[DFT (PBEsol)] fcc gold, -0.75% biaxial strain in the (111) plane: density of states within about 0.2 eV of the Fermi energy = 0.285 states/eV per atom, average vF = 13.40 10⁵ m/s, average in-plane stress (σxx + σyy)/2 (tensile > 0) = -1.115 GPa
[SOGGA11] trigonal Nb2WS2Se4 (P3m1, #156): density of states within about 0.2 eV of the Fermi energy = 0.579 states/eV per atom
[HSE06 hybrid DFT] tetragonal Sc-Cu-Al compound Sc5Cu4Al (P4/mmm, #123), +4.5% uniaxial strain along [100], other dimensions held: density of states within about 0.2 eV of the Fermi energy = 0.556 states/eV per atom, strain energy per atom = 13.48 meV/atom, uniaxial stress σ (positive in tension) = 5.075 GPa
[DFT (PBEsol)] MgCu2-type YNi2: density of states within about 0.2 eV of the Fermi energy = 0.514 states/eV per atom
[HISS] InB4NP4 (R3m), on the lattice of GaB4NP4: density of states within about 0.2 eV of the Fermi energy = 0.164 states/eV per atom
[r2SCAN meta-GGA] trigonal NbHf2Se2Te4 (P3m1, #156): density of states within about 0.2 eV of the Fermi energy = 0.544 states/eV per atom
[SOGGA] tetragonal Ta-Ga compound Ta2Ga (I4/mmm, #139), on the lattice of Ta2Cd: density of states within about 0.2 eV of the Fermi energy = 0.960 states/eV per atom, average vF = 3.151 10⁵ m/s
[rSCAN] AlB2-type niobium diboride (P6/mmm, #191), +1.2% biaxial strain in the (10-10) plane: density of states within about 0.2 eV of the Fermi energy = 0.353 states/eV per atom, average vF = 8.173 10⁵ m/s
[HSE06 hybrid DFT] trigonal Pt-Co-Ni compound PtCoNi (P3m1, #156): density of states within about 0.2 eV of the Fermi energy = 0.384 states/eV per atom, DOS spin polarization near EF = -30.22 %, maximum site-projected spin moment = 2.187 μ_B
[WC] tetragonal Fe-Co-Rh compound Fe5CoRh2 (I4/mmm, #139): density of states within about 0.2 eV of the Fermi energy = 0.692 states/eV per atom, DOS spin polarization near EF = -50.00 %, maximum site-projected spin moment = 2.909 μ_B
[rMS-RPBEl] rhombohedral Ca-Ir-Sn compound Ca2Ir3Sn (R-3m, #166): density of states within about 0.2 eV of the Fermi energy = 0.891 states/eV per atom
[SCAN+rVV10] cubic Fe3Ge (iron germanide) (Pm-3m, #221): density of states within about 0.2 eV of the Fermi energy = 0.429 states/eV per atom, average vF = 4.970 10⁵ m/s, DOS spin polarization near EF = 12.40 %, maximum site-projected spin moment = 2.625 μ_B; vs experiment: ordered moment 2.2 μB (for Fe, magnetization and Mossbauer spectroscopy)
[PBEsol+SOC] orthorhombic CoCuO4 (cobalt copper oxide) (Cmmm, #65), on the lattice of IrCuO4: density of states within about 0.2 eV of the Fermi energy = 0.782 states/eV per atom, maximum site-projected spin moment = 0.990 μ_B, magnitude of the largest atomic orbital magnetic moment = 0.038 μ_B
[r2SCAN meta-GGA] tetragonal Ce-Cu-Sn compound CeCu2Sn2 (I4/mmm, #139): density of states within about 0.2 eV of the Fermi energy = 0.342 states/eV per atom, DOS spin polarization near EF = 15.11 %, maximum site-projected spin moment = 0.967 μ_B
[r2SCAN meta-GGA] trigonal HfV3Pb2C2 (hafnium vanadium lead carbide) (P3m1, #156): density of states within about 0.2 eV of the Fermi energy = 0.542 states/eV per atom
[r²SCAN+rVV10] monoclinic NbTi2Te6 (niobium titanium telluride) (C2/m, #12): density of states within about 0.2 eV of the Fermi energy = 0.582 states/eV per atom
[rVV10] Mo3Se4 (R-3m) (remark: not the ground state): density of states within about 0.2 eV of the Fermi energy = 0.476 states/eV per atom, DOS spin polarization near EF = -57.48 %, shear modulus (VRH average) = 21.71 GPa, VRH Young's modulus = 57.31 GPa, stiffness matrix element C11 = 94.09 GPa, stiffness matrix element C12 = 34.57 GPa
[vdW-DF3-opt1] tetragonal PrMo2Si2C (P4/mmm, #123), -2.25% biaxial strain in the (001) plane, other dimensions held: density of states within about 0.2 eV of the Fermi energy = 0.512 states/eV per atom, strain energy per atom = 26.48 meV/atom, average in-plane stress (σxx + σyy)/2 (tensile > 0) = -12.34 GPa
[DFT (PBEsol)] hexagonal Mg-Pt-Ga-Sn compound Mg4Pt2GaSn (P-6m2, #187), +1% uniaxial strain along [1-100], other dimensions held: density of states within about 0.2 eV of the Fermi energy = 0.190 states/eV per atom, strain energy per atom = 0.986 meV/atom, uniaxial stress σ (positive in tension) = 1.689 GPa
[HSE06+D3(BJ)] monoclinic WSnS4 (tungsten tin sulfide) (Cm, #8): density of states within about 0.2 eV of the Fermi energy = 0.169 states/eV per atom
[HSE06 hybrid DFT] hexagonal Y-Zn-In compound YZnIn (P-62m, #189): density of states within about 0.2 eV of the Fermi energy = 0.113 states/eV per atom
[r2SCAN meta-GGA] ScNi4Zn (F-43m), +1.5% biaxial strain in the (001) plane: density of states within about 0.2 eV of the Fermi energy = 0.598 states/eV per atom, strain energy per atom = 4.233 meV/atom, average in-plane stress (σxx + σyy)/2 (tensile > 0) = 3.550 GPa
[DFT (PBEsol)] L12 FePt3 (Pm-3m, #221), -0.8% uniaxial strain along [111] (remark: not the ground state): density of states within about 0.2 eV of the Fermi energy = 1.196 states/eV per atom, average vF = 3.052 10⁵ m/s, DOS spin polarization near EF = -42.78 %, maximum site-projected spin moment = 3.192 μ_B, strain energy per atom = 0.946 meV/atom, uniaxial stress σ (positive in tension) = -2.604 GPa; vs experiment: unstrained FePt3 (Pm-3m): ordered moment 3.3 μB (for Fe)
[rev-vdW-DF2] rhombohedral TaMoS2Se2 (R3m, #160): density of states within about 0.2 eV of the Fermi energy = 0.444 states/eV per atom
[SCAN] cubic CsLaTa2O6 (cesium lanthanum tantalum oxide) (Fm-3m, #225): density of states within about 0.2 eV of the Fermi energy = 0.292 states/eV per atom
[r²SCAN+rVV10] cubic K2TaCl6 (potassium hexachlorotantalate(IV)) (Fm-3m, #225): density of states within about 0.2 eV of the Fermi energy = 0.981 states/eV per atom
[r²SCAN+SOC] tetragonal Fr2CuCl5 (francium copper chloride) (P4/mmm, #123) (remark: doubtful: the average over energy may be far from the value at the Fermi level itself, and can even change the other way): density of states within about 0.2 eV of the Fermi energy = 0.362 states/eV per atom
[DFT (PBEsol)] monoclinic Ag2HgPbS2Te2 (C2, #5), -1% uniaxial strain along [010]: density of states within about 0.2 eV of the Fermi energy = 0.252 states/eV per atom, strain energy per atom = 0.160 meV/atom, uniaxial stress σ (positive in tension) = -0.179 GPa
[r2SCAN meta-GGA] tetragonal Sr-Pd-Cd compound Sr2PdCd (P4/mmm, #123): density of states within about 0.2 eV of the Fermi energy = 0.554 states/eV per atom
[r2SCAN meta-GGA] cubic Sr2ScAuS6 (strontium scandium gold sulfide) (Fm-3m, #225): density of states within about 0.2 eV of the Fermi energy = 0.535 states/eV per atom
[DFT-LDA] hexagonal Ir-Cu-Al compound IrCuAl6 (P-6m2, #187): density of states within about 0.2 eV of the Fermi energy = 0.340 states/eV per atom
[PBEsol+SOC] tetragonal Mg-Zr-Zn compound MgZrZn (P4/nmm, #129): density of states within about 0.2 eV of the Fermi energy = 0.575 states/eV per atom